Calculated properties

PET-OMat-S (machine-learned potential) run on TaRuIrRh [Pmmm, no. 47] finished: ΔE_f = -0.52 eV/atom
BEEF-vdW run on L12 CrPt3 [Pm-3m, no. 221], ε_biax = +0.75% in the (001) plane (remark: without LO-TO splitting) finished: maximum zone-center phonon frequency (no LO-TO splitting) = 189 cm-1
HSE06 run on Sn5Si3C2 [R3m, no. 160] finished: DOS near E_F (about ±0.2 eV) = 0.394 states/eV per atom
HSE06 run on AuZn5 [P-62m, no. 189], at a pressure of 10 GPa (remark: without LO-TO splitting) finished: maximum zone-center phonon frequency (no LO-TO splitting) = 236 cm-1
r2SCAN run on K2ThCu2S4 [C2/m, no. 12], ε_biax = +1.5% in the (100) plane finished: cell parameter a = 14.50 angstrom, lattice parameter b = 4.073 angstrom, c = 7.732 angstrom, density ρ = 4.407 g/cc, average nearest-neighbor distance = 2.590 angstrom, shortest K–neighbor distance in the first coordination shell = 3.189 angstrom; vs expt.: K2ThCu2S4 (C2/m): a = 14.522, b = 4.026, c = 7.566 Å (on the paper's own axes)
r2SCAN run on β-MgAgSb, under biaxial strain of +2.25% in the (100) plane, other dimensions fixed (remark: without LO-TO splitting) finished: maximum zone-center phonon frequency (no LO-TO splitting) = 182 cm-1
rVV10 run on MoWSe3Te [P3m1] finished: calculated direct band gap = 1.157 eV
r2SCAN run on PbSi3Ge4 [R3m] finished: lowest ω_opt(Γ) (< 0 if imaginary) = 35.91 cm-1
PBEsol+SOC run on Sr2FeO2F2 [I4/mmm, no. 139] finished: magnetic moment = 0.46 μ_B/atom
B3PW91 run on Ga3NP2 [C222, no. 21] finished: calculated band gap E_g = 1.33 eV
r2SCAN run on CaCdAl8O14 [C2, no. 5] finished: ΔE_f = -3.13 eV/atom
HSE06 run on Cd3MgSe4 [R3m, no. 160] finished: V/N = 28.3 A^3/atom
rev-vdW-DF2 run on vacancy-ordered double perovskite Cs2ZrBr6 [Fm-3m, no. 225] finished: bulk elastic modulus = 14 GPa
PBEsol run on KInP2S6 [Imm2, no. 44] finished: ΔE_f = -0.48 eV/atom
HSE12s+SOC run on PtTiNb2S8 [P3m1, no. 156], ε_biax = +1.2% in the (0001) plane finished: calculated band gap E_g = 0.00 eV
PET-OMAD-S (machine-learned potential) run on NaKS [P4/nmm, no. 129] finished: ΔE_f = -0.89 eV/atom
PBEsol run on Ta2W [P4/nmm, no. 129] (remark: without LO-TO splitting) finished: maximum zone-center phonon frequency (no LO-TO splitting) = 196 cm-1
PBEsol run on Al2PSb [R3m], at 1 GPa finished: (V − V_0)/V_0 = -1.454 %
PET-MAD-S 1.6 (machine-learned potential) run on CuAg3Si2Se6 [P1, no. 1], at a pressure of 0.5 GPa finished: lowest ω_opt(Γ) (< 0 if imaginary) = 21.29 cm-1
optB86b-vdW run on Cu2MoBr6 [R-3] (remark: doubtful: it includes the strain energy of another functional's geometry) finished: ΔE_f = -0.65 eV/atom
PBEsol run on Rb4SSe [P4/mmm], +1% biaxial strain in the (001) plane (remark: without LO-TO splitting) finished: maximum zone-center phonon frequency (no LO-TO splitting) = 153 cm-1
BEEF-vdW run on CuO [P3m1, no. 156] finished: V/N = 11.9 A^3/atom; vs expt.: CuO (C2/c): volume 9.85 Å³/atom (diffraction)
BEEF-vdW run on ScNi4Al [Cmmm, no. 65] finished: lowest ω_opt(Γ) (< 0 if imaginary) = 76.50 cm-1
PBEsol run on K2LiSb [R3m, no. 160] (remark: doubtful) finished: average ε_∞ = 7.386, zero-frequency electronic refractive index (directional average) = 2.718